DFT results

Within DFT-PBE, SnSi3Ge4 (P-43m, #215) (+2% biaxial strain in (001), no Poisson relaxation) is found to have an energy relative to the unstrained cell of 8.559 meV/atom and a mean in-plane stress, positive in tension of 2.610 GPa.
Within DFT-PBE, Cr5Te8 (C2/m, #12) (biaxially strained by +2% in the (001) plane) is found to have a net moment of 0.65 μB/atom. Experimentally, unstrained CrTe1.6 (alloy, C2/m) has a saturation moment per atom of 0.9231 μB (saturation magnetization).
ZnCdPbO3 (P4mm) (at 1.5 GPa) was studied in DFT-r2SCAN, where its density of states within about 0.4 eV of the Fermi level equals 0.043 states/eV per atom.
Within r2SCAN+D3(BJ), Rb4GaVF12 (P-3m1, #164) is found to have a lowest optical phonon at the zone centre (negative if imaginary) of 54.89 cm⁻¹.
Within DFT-PBEsol, Mg3Cd3Sb4 (P-42m, #111) is found to have a volume of 29.4 Å³/atom.
Within PBE+U, ScFe2VO6 (Cmc21) is found to have a volume of 12.0 Å³/atom.
Within DFT-PBEsol, Li4GeO4 (lithium orthogermanate) (P-1, #2) is found to have an energy of formation of -2.05 eV/atom.
ZnIn6GeN8 (P3m1, #156) (strained +3.38% in shear between [1-100] and [0001]) was studied in SevenNet-0 (machine-learned potential), where its energy relative to the unstrained cell equals 2.472 meV/atom and its shear stress equals 1.563 GPa.
Within PW91, KMgSb (P4/nmm) (-4.5% biaxial strain in the (001) plane) is found to have a calculated smallest direct gap of 1.548 eV.
Within r2SCAN+rVV10, SnSiO4 (P63mc) is found to have a volume of 22.1 Å³/atom.
HgZnSe2 (P3m1) was studied in DFT-PBE (remark: doubtful), where its elastic constant C44 equals 12.58 GPa, its Poisson's ratio (Hill average) equals 0.382, its longitudinal speed of sound in a polycrystal equals 3.279 km/s, its transverse speed of sound in a polycrystal equals 1.434 km/s and its elastic Debye temperature equals 159.9 K.
HfSnO4 (P-4m2, #115) was studied in revPBE, where its volume equals 12.0 Å³/atom.
Within GFN1-xTB (tight binding), Ge9Si (R3m) (+0.75% shear strain between [1-100] and [0001]) (remark: doubtful: the gap is so narrow that the bands may be crossed or inverted) is found to have a calculated band gap of 0.06 eV.
Within PET-OMAD-S (machine-learned potential), InScNP (P3m1, #156) (+2.25% biaxial strain in (0001), no Poisson relaxation) is found to have a lowest optical phonon at the zone centre (negative if imaginary) of 96.00 cm⁻¹.
HfTiSi4 (Amm2, #38) was studied in DFT-PBEsol, where its longest distance from Hf to its first shell of neighbours equals 2.963 Å.
Within DFT-r2SCAN, Nb (Im-3m) is found to have a volume of 18.3 Å³/atom. Measurements on it find a volume of 18.56 Å³/atom (diffraction).
Within DFT-PBEsol, TaSi4CGe4 (R3m, #160) is found to have a volume of 19.6 Å³/atom.
Within DFT-PBEsol, Sr2RuNbO6 (I4/m, #87) is found to have a density of states within about 0.2 eV of the Fermi level of 0.336 states/eV per atom, a spin polarisation near the Fermi level of -71.04 % and a largest spin moment on one atom of 0.744 μB.
Co3Fe (Pm-3m, #221) was studied in DFT-PBE, where its net moment equals 1.84 μB/atom.
Within DFT-PBE, Al5InGa2Sb2As6 (Pm, #6) (-2% uniaxial deformation along [010]) is found to have a calculated band gap of 0.54 eV.
Within DFT-PBEsol, TiCr2NbO8 (Cmmm, #65) is found to have a lowest optical phonon at the zone centre (negative if imaginary) of -55.91 cm⁻¹.
Within SevenNet-0 (machine-learned potential), W3MoO12 (P4/mmm, #123) (+1% biaxial strain in (001), no Poisson relaxation) is found to have an energy relative to the unstrained cell of 5.239 meV/atom and a mean in-plane stress, positive in tension of 5.687 GPa.
TaNbP2 (Imm2) (+2.25% uniaxial strain along [010]) was studied in PET-MAD-S 1.6 (machine-learned potential), where its volume equals 16.0 Å³/atom.
Within DFT-PBE, Lu2CdSe4 (Fd-3m, #227) (biaxially strained by +1.5% in the (110) plane) is found to have a mean electron mass of 0.13 m_e.
Within AIREBO (force field), diamond (carbon) (+1% biaxial strain in (111), no Poisson relaxation) is found to have a lowest optical phonon at the zone centre (negative if imaginary) of 1583 cm⁻¹.
Within r2SCAN+rVV10, Hf2TiNbO8 (Cm, #8) is found to have a largest spin moment on one atom of 0.464 μB.
Within GLLB-SC, MoSeTe (P-3m1, #164) is found to have a mean electron mass of 0.59 m_e.
Within DFT (LDA), L12 Pd3Fe is found to have a density of states within about 0.2 eV of the Fermi level of 1.011 states/eV per atom, a mean Fermi velocity of 2.782 10⁵ m/s, a spin polarisation near the Fermi level of -46.49 % and a largest spin moment on one atom of 3.141 μB. Experimentally, it has an ordered moment of 3 μB (Cu3Au (L1_2) type, ordered, for Fe, extrapolated to 0 K, neutron diffraction and magnetization).
Within HSE06@PBE, LiZnPO4 (lithium zinc phosphate) (I-4, #82) (ε = +2% along [001], all other strain components zero) is found to have a calculated smallest direct gap of 6.957 eV.
AlInGa2O6 (P-3m1, #164) (biaxially strained by +0.75% in the (10-10) plane) was studied in MACE-MPA-0 (machine-learned potential), where its energy relative to the unstrained cell equals 0.870 meV/atom and its mean in-plane stress, positive in tension equals 1.669 GPa.
2H-SnS2 (P-3m1) was studied in DFT (LDA), where its calculated band gap equals 0.72 eV. Experiment gives it an optical gap of 2.29 eV (300 K, piezoreflectance).
Ni3Ag3Al2 (Pmm2, #25) (biaxially strained by +2% in the (001) plane) was studied in DFT-PBE, where its volume equals 14.4 Å³/atom.